Simulation summary

Q: What does DFT (r2SCAN) give for LaNi₂ZnSi [I4mm]?
A: The bulk modulus is 99 GPa.

Task: estimate the hybrid DFT (HSE06) result for Mn(PF₆)I [Imma].
Answer: formation energy -2.45 eV/atom

Task: estimate the the Bethe-Salpeter equation (on r²SCAN's bands, from HSE06's gap) result for NaLuHf₂O₆ [R3] (gap: HSE06).
Answer: photon energy of the first bright exciton (counted from HSE06's gap) 5.61 eV

Q: What does DFT (r2SCAN) give for CrV₃AsSe₃ [P3m1]?
A: The volume is 18.0 Å³/atom.

Task: estimate the DFT (r2SCAN) result for Rb2Au2Zn [Cmcm].
Answer: net magnetic moment 0.00 μB/atom

Q: What does r²SCAN+D3 give for MgV₃O₆ [P1̄] (remark: the magnetic order is undecided)?
A: The net magnetic moment is 0.00 μB/atom.

Q: What does rev-vdW-DF2 give for PtGeBr6 [R-3]?
A: The density is 5.08 g/cm³ and the energy above competing phases is 72 meV/atom.

Task: estimate the DFT-PBE result for GdRu₃B₂ [P6/mmm].
Answer: net magnetic moment 1.13 μB/atom

Task: estimate the DFT-PBE result for Rb₃BF₆ [Fm3̄m].
Answer: density 3.88 g/cm³, energy above competing phases 335 meV/atom and cohesive energy 4.09 eV/atom

Task: estimate the hybrid DFT (HSE06) result for LuBr2F [P63/mmc].
Answer: calculated least direct gap 5.24 eV

Task: estimate the DFT (r2SCAN) result for TaNi [P4/mmm].
Answer: density 13.96 g/cm³, energy above competing phases 67 meV/atom, cohesive energy 6.53 eV/atom and states at Fermi level 0.60 per eV per atom

Experimentally, Re2P (Pnma) has a bulk modulus of 304 GPa (powder).
Q: What does DFT-PBE give for Re2P [Pnma]?
A: The bulk modulus is 299 GPa.

When Cs2NaFeF6 (R-3m) is measured, the volume is 17.28 Å³/atom (diffraction).
Task: estimate the DFT (r2SCAN) result for hexagonal Cs₂NaFeF₆.
Answer: volume 17.2 Å³/atom

Q: What does DFT (r2SCAN) give for NbRhPb [F4̄3m]?
A: The net magnetic moment is 0.00 μB/atom.

Q: What does r²SCAN+U give for LaMoO3 [Pnma]?
A: The volume is 13.5 Å³/atom.

Q: What does DFT (r2SCAN) give for ReP₃ [Pnma]?
A: The net magnetic moment is 0.00 μB/atom.